Computed values

When a Bi atom occupying a Cu lattice site in CuSr$_2$Si$_2$O$_7$ (P-42$_1$m) (on 1 of 4 sublattice sites) is calculated with MS1, the net spin moment of the cell is 2 μB and the largest spin moment on one atom is 0.684 μB.

Experimentally, Al8Fe4Sc (I4/mmm) has an ordered moment of 1.19 μB (single crystal, for Fe, 8 K, single-crystal neutron diffraction). We ran r2SCAN+rVV10 on Al$_8$Fe$_4$Sc (I4/mmm) and found that its density of states within about 0.4 eV of the Fermi level is 0.469 states/eV per atom, its spin polarisation near the Fermi level is -35.05 % and its largest spin moment on one atom is 1.956 μB.

When AlCuPtRu (Pmmm) is calculated with WC, the density of states within about 0.4 eV of the Fermi level is 0.737 states/eV per atom.

We ran PBEsol+DMFT on an Au atom occupying a Pt lattice site (next to 8 Pt and 4 W) in NiPt$_6$W (P4/mmm) (on 1 of 24 sublattice sites) and found that its largest lasting moment of a d shell in the paramagnet is 0.783 μB and its largest instantaneous moment of a d shell is 1.045 μB.

When silver lanthanum double molybdate (I-4) is calculated with PBEsol, the mean electronic relative permittivity is 5.049 and the long-wavelength refractive index (mean over directions) is 2.247.

We ran SevenNet-l3i5 (machine-learned potential) on Ti$_2$HfO (Cmmm) and found that its shear modulus (Hill average) is 68.93 GPa, its Young's modulus (Hill average) is 179.0 GPa, its Poisson's ratio (Hill average) is 0.298, its longitudinal speed of sound in a polycrystal is 5.415 km/s, its transverse speed of sound in a polycrystal is 2.903 km/s and its elastic Debye temperature is 393.7 K.

We ran PBEsol on NbW3Co4Ge4 (Pm) and found that its volume is 13.2 Å³/atom.

When Pt$_2$La$_3$Ca(110) surface (Pmc2$_1$) (4.3-Å-thick slab) is calculated with r2SCAN, the density of states within about 0.2 eV of the Fermi level is 0.970 states/eV per atom.

We ran LDA+SOC on a Zn atom occupying an Al lattice site (next to 4 N) in Al$_3$N$_2$As (P6$_3$mc) (on 1 of 24 sublattice sites) and found that its density of states within about 0.4 eV of the Fermi level is 0.123 states/eV per atom.

We ran PBEsol on FeCdCs$_4$F$_8$ (Cmmm) and found that its bulk modulus is 34 GPa.

When a (111) film of SrTl3 (about 8 Å thick, with La for the outermost Sr) is calculated with PBEsol (remark: doubtful: the k-mesh, or the interpolation on it, may be too coarse), the density of states within about 0.2 eV of the Fermi level is 0.747 states/eV per atom.

When a 2D form of CrV$_3$Se$_8$ (R-3m) (layer number N = 1) is calculated with r2SCAN, the density of states within about 0.2 eV of the Fermi level is 0.508 states/eV per atom, the spin polarisation near the Fermi level is 81.54 % and the largest spin moment on one atom is 2.792 μB.

We ran v2-sregTM on GdNiO3 (R-3c) and found that its density of states within about 0.4 eV of the Fermi level is 0.154 states/eV per atom, its spin polarisation near the Fermi level is 49.32 % and its largest spin moment on one atom is 6.799 μB.

We ran PBEsol on a Ga atom occupying a Si lattice site in wadsleyite (dimagnesium silicate) (on 1 of 4 sublattice sites) and found that its substitution energy is 5.00 eV.

We ran r2SCAN on a neutral Na antisite on the Zn site in ZnNaSeH (R-3m) (32-atom host supercell) (remark: doubtful: the result may have an error that comes from the set-up or the analysis) and found that its mean outward shift of the defect site's first shell of neighbours is 0.602 Å.

We ran rev-vdW-DF2 on a Lu atom occupying an Y lattice site (next to 3 S and 3 Se) in Y$_8$CSe$_3$S$_4$ (R-3m) (on 1 of 16 sublattice sites) and found that its density of states within about 0.4 eV of the Fermi level is 0.344 states/eV per atom.